Computed values

hybrid DFT (HSE06) gives chalcopyrite BeSiAs<sub>2</sub> a calculated E<sub>g</sub>^dir of 1.64 eV.
r2SCAN+rVV10 gives Mn<sub>7</sub>ZnN<sub>2</sub> [P4/mmm, tetragonal] a density ρ of 6.61 g/cm3, an energy relative to competing phases of -37 meV per atom, an energy of cohesion of 3.94 eV/atom and a total density of states (TDOS) at E<sub>F</sub> of 0.25 per eV per atom.
DFT (r2SCAN) gives the (100) surface of Tl24PbHg7Br40 [I-4m2] (remark: perhaps lowered by a distortion) a surface energy of 0.1 J/m2.
r2SCAN+U+rVV10 predicts that TiVO<sub>4</sub> [C222<sub>1</sub>, orthorhombic] has a ΔE<sub>f</sub> of -2.8 eV/atom.
hybrid DFT (HSE06) predicts that Mg<sub>2</sub>CdZnSe<sub>4</sub> [I-42m, tetragonal] has a calculated E<sub>g</sub>^dir of 2.72 eV.
hybrid DFT (HSE06) predicts that K2NiF4-type Ca2GeO4 [I4/mmm] has a mean atomic volume of 12 Å^3/atom. Experimentally, Ca2GeO4 (Pnma) has a volume of 14.46 Å³/atom (295 K, diffraction).
r2SCAN, against HSE06's band edges predicts that Cd-site Na in CdZnSi<sub>2</sub>P<sub>4</sub> [I-4, tetragonal] has a donor level below the CBM of 1.64 eV, an acceptor ionisation energy (E<sub>A</sub> − E<sub>V</sub>) of 0.49 eV and a depth of the defect's deepest level from the nearer band edge of 0.49 eV.
r2SCAN+rVV10 gives Rb<sub>2</sub>HgGeTe<sub>4</sub> [I-42m, tetragonal] a density ρ of 5.69 g/cm3, an energy relative to competing phases of -20 meV per atom and an energy of cohesion of 2.70 eV/atom.
hybrid DFT (HSE06) gives hexagonal antiperovskite Ba<sub>3</sub>BiN a calculated E<sub>g</sub> of 1.4 eV.
r2SCAN+U gives NaFe3O5 [Pnnm] a mean atomic volume of 11 Å^3/atom.
DFT (r2SCAN) predicts that a neutral N vacancy in ScTi2N2 [C2/m] (N-rich) has a formation enthalpy of 4.7 eV.
DFT (r2SCAN) predicts that Sc<sub>4</sub>PtGe<sub>3</sub>(110) [Pmm2, orthorhombic] has a surface energy of 1.1 J/m2.
DFT (r2SCAN) gives ZrMn<sub>6</sub>GaGe<sub>5</sub> [P-6m2, hexagonal] a bulk modulus B<sub>0</sub> of 141 GPa.
r2SCAN+rVV10 predicts that AgScSe<sub>2</sub> [P3m1, trigonal] has a magnetization M of 0.0 μ_B/atom.
DFT (r2SCAN) predicts that Bi<sub>4</sub>V<sub>2</sub>O<sub>11</sub> [P2<sub>1</sub>/c, monoclinic] has a bulk modulus B<sub>0</sub> of 49 GPa.
r2SCAN+rVV10 gives ScZr<sub>2</sub>Sb [P4<sub>2</sub>/mmc, tetragonal] a bulk modulus B<sub>0</sub> of 98 GPa.
r2SCAN+U predicts that MnVO<sub>3</sub>-II has a rigidity modulus of 97 GPa and an E of 250 GPa.
DFT (r2SCAN) predicts that BaNi<sub>3</sub>Si<sub>2</sub>(0001) [P6<sub>3</sub>/mmc, hexagonal] (non-spin-polarized) has a surface energy of 1.0 J/m2.
DFT (r2SCAN) gives Ti3Re2Pt [P4/mmm] a mean atomic volume of 15 Å^3/atom.
DFT (r2SCAN) gives Y4Ge2N [I4/mmm] a bulk modulus B<sub>0</sub> of 89 GPa.
DFT (r2SCAN) gives Mo<sub>8</sub>Ga<sub>41</sub> [R-3, rhombohedral] a calculated E<sub>g</sub> of 0.0 eV. As measured, it has a band gap of 0 eV (a metal, no gap).
r2SCAN+rVV10 gives Ga<sub>15</sub>NbSe<sub>40</sub> [P1, triclinic] a density ρ of 4.96 g/cm3, an energy relative to competing phases of 62 meV per atom and an energy of cohesion of 3.32 eV/atom.
r2SCAN+rVV10 predicts that In<sub>2</sub>Ta<sub>2</sub>NbS<sub>6</sub> [R32, rhombohedral] has an elongation of the equilibrium crystal shape of 1, a Wulff shape flatness of 4.145, a percentage of total facet area from the dominant form in the equilibrium morphology of 67 %, a ⟨γ⟩_Wulff of 0.47 J/m2, an E<sub>f</sub> of a 5 nm nanoparticle of -0.974 eV/atom and an equilibrium crystal shape (ECS) sphericity Ψ of 0.67.
r2SCAN+U gives SrV<sub>6</sub>O<sub>11</sub>(010) [Ama2, orthorhombic] a cation-site H<sub>2</sub>O adsorption energy of -1.31 eV, a cation-site CO adsorption energy of -0.87 eV and a CO adsorption energy minus H<sub>2</sub>O adsorption energy on a metal/metalloid cation of 0.43 eV.
r2SCAN+rVV10 predicts that a (130)-oriented surface of calcium metagermanate (CaGeO<sub>3</sub>) [Cmcm, orthorhombic] has an electron affinity at the semilocal level of 1.61 eV and an ionization potential (semilocal DFT) of 5.09 eV.
r2SCAN+rVV10 predicts that the (71-2) surface of In5P3Te3 [Cm] has a surface energy of 0.6 J/m2.
DFT (r2SCAN) gives VCo<sub>2</sub>Ni [P4/mmm, tetragonal] a bulk modulus B<sub>0</sub> of 206 GPa.
r2SCAN+U predicts that V<sub>2</sub>SiO<sub>5</sub> [Fddd, orthorhombic] has a ΔE<sub>f</sub> of -2.8 eV/atom.
r2SCAN+rVV10 predicts that Mg in an interstitial position in Ga<sub>2</sub>BiP [I-42d, tetragonal] has a change in total magnetic moment of the cell on adding one Mg atom of 0.00 μB.
hybrid DFT (HSE06) gives Ge2TeSe [R-3m] a calculated E<sub>g</sub> of 0.5 eV.
DFT-PBEsol predicts that Nb<sub>4</sub>AlC<sub>3</sub> MAX phase(0001) has a surface energy of 2.4 J/m2.
r2SCAN0 predicts that Ba<sub>9</sub>Ca<sub>17</sub>ScO<sub>27</sub> [P3m1, trigonal] has a density ρ of 4.71 g/cm3 and an energy relative to competing phases of 103 meV per atom.